Calculations on ZnGa2SiAs4 (I-42m) with GGA-PBEsol yield a calculated minimum direct energy gap of 0.771 eV. With r²SCAN, we obtain for Pb4CdS3Se2 (I4mm) (remark: without LO-TO splitting) a top zone-centre optical mode of 221 cm-1. Calculations on rubidium iron fluoride (RbFeF6) (R-3m) with MACE-MPA-0 (machine-learned potential) (remark: doubtful: it relaxed to a cell whose proportions differ from the given one's by over 8%) yield a lowest q = 0 optical phonon frequency ν_opt (minus sign if imaginary) of 22.28 cm-1. With GW (G0W0 from HSE06), we obtain for B3NP2 (Imm2) a calculated minimum direct energy gap of 2.305 eV. With rVV10, we obtain for hafnium zirconium titanium sulfide (HfZrTi2S8) (P3m1) (-3% [11-20] uniaxial strain, lateral dimensions fixed) a strain energy per atom of 8.652 meV per atom and a uniaxial stress (tension positive) of -4.502 GPa. Calculations on ZrSHCl (R3m) with LDA (remark: without LO-TO splitting) yield a top zone-centre optical mode of 1418 cm-1. With r²SCAN, we obtain for cadmium mercury zinc sulfide (Cd2HgZn3S6) (P3m1) (+2% isotropic strain within the (10-10) plane) a strain energy per atom of 5.923 meV per atom and a mean in-plane stress σ_∥ (positive = tensile) of 2.101 GPa. Calculations on CaAlGa3O7 (P1) (+2% uniaxial strain along [010]) with CHGNet 0.3.0 (machine-learned potential) yield a V/N of 13.8 A^3/atom. As measured, Se (P21/c) has a volume of 29.25 Å³/atom (150 K, diffraction). With rVV10, we obtain for Se (Cmme) (remark: doubtful: it relaxed to a cell whose proportions differ from the given one's by over 8%) a V/N of 30.0 A^3/atom. With r²SCAN, we obtain for FeMn3Al4 intermetallic (P4/mmm) a N(E) within ~0.2 eV of E_F of 0.615 states/eV per atom, a near-E_F spin polarization of -41.16 % and a maximum spin magnetic moment on a single atom of 2.946 Bohr magnetons. With MACE-MPA-0 (machine-learned potential), we obtain for CaLaNi intermetallic (I4mm) (remark: without LO-TO splitting) a top zone-centre optical mode of 153 cm-1. Calculations on Ca2Mg2SiGe (Pmc21) (constrained to the Sr2Mg2SiGe lattice) with GGA-PBEsol yield a nearest-neighbor distance averaged over all atoms of 2.925 Å and an average Ca-site bond length (16 nearest neighbors) of 3.564 Å. In experiments on PbHfO3 (Pbam) at ambient pressure, the volume is 14.12 Å³/atom (diffraction). Calculations on PbHfO3 (lead hafnate) (R3m) (under 5 GPa pressure) with optB88-vdW yield a V/N of 14.1 A^3/atom. With BLYP, we obtain for Ag2In (C2/c) a calculated energy band gap of 0.00 eV. Calculations on Sn2SeS3 (R-3m) with mBEEF yield an E_form of -0.40 eV per atom. With r²SCAN, we obtain for Mo2SiP (Pmn21) an E_form of -0.44 eV per atom. Calculations on TaAsP (P-1) with PET-MAD-S 1.6 (machine-learned potential) yield a maximum zone-centre phonon frequency ω_max of the modelled cell of 349.5 cm-1. With GFN1-xTB (tight binding), we obtain for Ga6NP2As3 (P3m1) (remark: without LO-TO splitting) a top zone-centre optical mode of 443 cm-1. With GGA-PBEsol, we obtain for MnSi4 (Im-3m) (on the lattice of MnGe4) a N(E) within ~0.2 eV of E_F of 0.675 states/eV per atom, a near-E_F spin polarization of 11.62 % and a maximum spin magnetic moment on a single atom of 2.108 Bohr magnetons. Calculations on CsRbSrSe2O8 (R3m) with MS1 (remark: doubtful: the cell and its end members may not have kept one structure) yield an E_mix (ref. Rb2SrSe2O8 and Cs2SrSe2O8, both R-3m) of 3.163 meV per atom. With PBEsol+DMFT, we obtain for HfCoZn intermetallic (Cmcm) a maximum PM-phase persistent d-shell moment of 0.079 Bohr magnetons, a max. d-shell μ_inst of 1.395 Bohr magnetons and a quasiparticle mass renormalisation of 1.162. With DD-RSH-CAM, we obtain for SiS2 (silicon disulfide) (Pna21) a calculated minimum direct energy gap of 4.960 eV. With GGA-PBEsol, we obtain for Hg2Be2SSe3 (P3m1) a lowest q = 0 optical phonon frequency ν_opt (minus sign if imaginary) of 13.92 cm-1. Calculations on Ge3Sn (P3m1) with optB88-vdW yield a N(E) within ~0.2 eV of E_F of 0.109 states/eV per atom. With LDA, we obtain for chalcopyrite cadmium germanium arsenide a lowest q = 0 optical phonon frequency ν_opt (minus sign if imaginary) of 44.33 cm-1. Calculations on Zr2WIn (P4/mmm) with HSE yield an elastic stiffness coefficient c13 of 98.20 GPa, an elastic stiffness coefficient c33 of 158.1 GPa, an elastic stiffness coefficient c44 of 47.45 GPa, a VRH Poisson's ratio of 0.322, a polycrystalline longitudinal sound velocity of 4.537 km s⁻¹ and a polycrystalline shear wave velocity of 2.324 km s⁻¹. Calculations on HgZn4Te5 (Imm2) with PET-OMAD-S (machine-learned potential) yield a Hill shear modulus of 19.63 GPa, an aggregate Young's modulus Y (VRH) of 51.65 GPa, a VRH Poisson's ratio of 0.315, a polycrystalline longitudinal sound velocity of 3.412 km s⁻¹, a polycrystalline shear wave velocity of 1.772 km s⁻¹ and a Debye temperature from elastic constants of 191.7 K. Calculations on lithium tantalum selenide (LiTaSe3) (R3c) with r²SCAN (remark: doubtful) yield a direction-averaged n(0) of 3.766. Calculations on CaLaCoGa intermetallic (F-43m) with PET-OMat-S (machine-learned potential) (remark: not the ground state) yield an E_form of -0.11 eV per atom. Calculations on Mg3NBi (Pm-3m) with r²SCAN yield a V/N of 16.9 A^3/atom. Calculations on Ir6SiGe (I-42m) (+2.25% [001] uniaxial strain) with r²SCAN yield a V/N of 14.1 A^3/atom. With LDA, we obtain for Ga3AlP2Sb2 (R3m) (+2.4% [11-20] uniaxial strain) (remark: without LO-TO splitting) a top zone-centre optical mode of 431 cm-1.